Computed values

* wurtz-stannite Cu$_{2}$CdSnS$_{4}$, Br$_\text{S}$ center (site 1 of 3), site fraction 1/16: hybrid DFT (HSE06) substitution energy 0.79 eV
* calcium nickel antimonide (CaNi$_{4}$Sb$_{2}$) [P4$_{2}$/mnm, #136]: DFT (LDA) density of states within about 0.4 eV of the Fermi energy 0.895 states/eV per atom
* lanthanum chromium fluoride (LaCrF$_{6}$) [Fm-3m, #225], (0 0 1) surface, 4.2 Å slab: TASK largest atomic spin magnetic moment 2.974 μB
* Hf$_{3}$Ti$_{2}$Se$_{9}$Te [P3m1, #156], neutral V$_\text{Se}$ center (site 1 of 9), 45-atom supercell: r2SCAN+D3(BJ) mean radial displacement of the defect's first coordination shell (positive outward) 0.301 Å, largest atomic shift in the host crystal 0.324 Å
* vanadium telluride (V$_{2}$Te$_{3}$) [C2/m, #12]: rVV10 bulk modulus 38 GPa
* zirconium niobium titanium silicide (ZrNbTi$_{6}$Si$_{8}$) [P2/m, #10], neutral V$_\text{Ti}$ center (site 4 of 4), 32 atoms per supercell, pure elements as reference: TM (remark: doubtful: it includes the strain energy of another functional's geometry) ΔE$_{f}$ 2.33 eV
* zirconium tungsten titanium carbide (Zr$_{2}$WTi$_{2}$C$_{5}$) [R3m, #160], B$_\text{C}$ center (next to 3 Ti and 3 W), site fraction 1/20: hybrid DFT (HSE06) density of states within about 0.4 eV of the Fermi energy 0.165 states/eV per atom
* potassium nickel sulfide (K$_{2}$Ni$_{3}$S$_{4}$) [Fddd, #70]: CHGNet 0.3.0 (machine-learned potential) volume 21.3 Å³/atom; vs observed: volume = 20.80 Å³/atom (diffraction)
* Pb2FeBiO6 [C2/m]: DFT (r2SCAN) (remark: not the ground state) calculated E$_{g}$ 0.00 eV
* La6In2NO [Fm-3m], Zn substituting for In, 1 in 8: hybrid DFT (HSE06) (remark: doubtful: it includes the strain energy of another functional's geometry) substitution energy 1.33 eV
* Ca2VIr3 [P63/mmc], (10-10) surface, 4.7 Å film: vdW-DF-cx density of states within about 0.2 eV of the Fermi energy 0.956 states/eV per atom
* sodium palladium silicide (NaPd$_{3}$Si$_{2}$) [Imm2, #44], neutral V$_\text{Si}$ center (site 2 of 2), 36 atoms per supercell, pure elements as reference: DFT (r2SCAN) ΔE$_{f}$ 2.08 eV
* MgCdSeTe [Cc, #9]: DFT-PBEsol (remark: without LO-TO splitting) highest Γ-point phonon frequency 282 cm^-1
* TiRuRhZn [P4mm], (110) surface, 6.5 Å film: hybrid DFT (HSE06) (remark: doubtful: it includes the strain energy of another functional's geometry) surface energy σ 2.33 J m⁻²
* HfZr3Pd4Ge4 [Pm]: DFT (r2SCAN) bulk modulus 162 GPa
* K2CuCoH6 [P-3m1]: DFT (r2SCAN) volume 12.5 Å³/atom
* Sr$_{2}$NiO$_{3}$Cl(1 0 0) surface [P4/nmm, #129], 3.8 Å slab: r2SCAN+rVV10 density of states within about 0.2 eV of the Fermi energy 0.366 states/eV per atom, spin polarization near E$_{F}$ 21.68 %, largest atomic spin magnetic moment 0.906 μB
* yttrium iron carbide (Y$_{2}$FeC$_{2}$) [C2/m, #12], (0 1 0) surface, 10.0 Å slab: v2-sregTM density of states within about 0.2 eV of the Fermi energy 0.570 states/eV per atom, spin polarization near E$_{F}$ 14.58 %, largest atomic spin magnetic moment 1.735 μB
* Ca2Ni2Ge [C2/c]: DFT-PBEsol lowest q = 0 optical phonon frequency ν$_{opt}$ (minus sign if imaginary) 103.6 cm^-1
* InAl$_{3}$N$_{2}$As$_{2}$(11-20) surface [P3m1, #156], 3.6 Å slab: DFT (LDA) (remark: doubtful: it includes the strain energy of another functional's geometry) surface energy σ 0.51 J m⁻²
* intermetallic Ag$_{5}$Cu$_{4}$ [I4/mmm, #139]: hybrid DFT (HSE06) (remark: doubtful: it includes the strain energy of another functional's geometry) enthalpy of formation 0.04 eV per atom
* InAl4BAs6 [P3m1], Sn substituting for As (site 4 of 6), 1 in 24: SOGGA (remark: doubtful: the moment doesn't fit the electron count, so bands are partly filled on this k-mesh) total spin magnetic moment of the cell 0.784 μB, largest atomic spin magnetic moment 0.126 μB
* tantalum cobalt silicide (Ta$_{4}$CoSi) [I422, #97], neutral V$_\text{Ta}$ center, 24 atoms per supercell, pure elements as reference: optB86b-vdW (remark: doubtful: it includes the strain energy of another functional's geometry) ΔE$_{f}$ 3.82 eV
* calcium chromium hafnium oxide (CaCr$_{2}$HfO$_{6}$) [R3, #146], Ni$_\text{Cr}$ center (site 1 of 2), site fraction 1/8: DFT (r2SCAN) total spin magnetic moment of the cell 0.003 μB, largest atomic spin magnetic moment 2.494 μB